Simulation summary

[PBEsol] Pd3Pb (Pm-3m): volume = 16 Å³/atom; vs experimental value: volume 16.16 Å³/atom (diffraction)
[r²SCAN] ZnAl2S4 (Cm): volume = 23 Å³/atom; vs experimental value: ZnAl2S4 (Fd-3m): volume 17.88 Å³/atom (diffraction)
[PBEsol] Sc2Co4SnGe (P4/mmm): volume = 13 Å³/atom
[r2SCAN+rVV10] trigonal CoY₂Se₂F₄ (P3m1): volume = 16 Å³/atom
[vdW-DF3-opt2] monoclinic manganese disulfide (MnS₂) (P2₁/m): volume = 16 Å³/atom; vs experimental value: MnS2 (Pa-3): volume 18.76 Å³/atom (diffraction)
[r2SCAN+rVV10] monoclinic niobium selenide Nb₂Se₅ (C2/m): volume = 23 Å³/atom
[r2SCAN+rVV10] monoclinic nickel vanadium telluride Ni₃V₅Te₈ (Pm): volume = 23 Å³/atom
[r²SCAN] cubic iron copper germanide Fe₂CuGe (F4̄3m): volume = 12 Å³/atom
[r2SCAN+rVV10] Y2Rh3AuHg2 (Pmmm): volume = 18 Å³/atom
[r²SCAN] hexagonal ruthenium boride Ru₅B₂ (P6̄m2): volume = 12 Å³/atom
[r2SCAN+rVV10] orthorhombic TiCrZnSe₃S (Imm2): volume = 20 Å³/atom
[r²SCAN] Ba4Mo3TcO12 (Im-3m): volume = 13 Å³/atom
[r²SCAN] hexagonal thorium vanadium carbide ThVC₂ (P6₃/mmc): volume = 13 Å³/atom
[PBEsol] trigonal indium germanide In₂Ge (P3̄m1): volume = 26 Å³/atom
[r²SCAN] tetragonal FeCoAl₄ intermetallic (P4/mmm): volume = 13 Å³/atom
[r2SCAN+rVV10] tetragonal sodium zinc antimonide (NaZnSb) (P4/nmm): volume = 24 Å³/atom; vs experimental value: volume 24.61 Å³/atom (diffraction)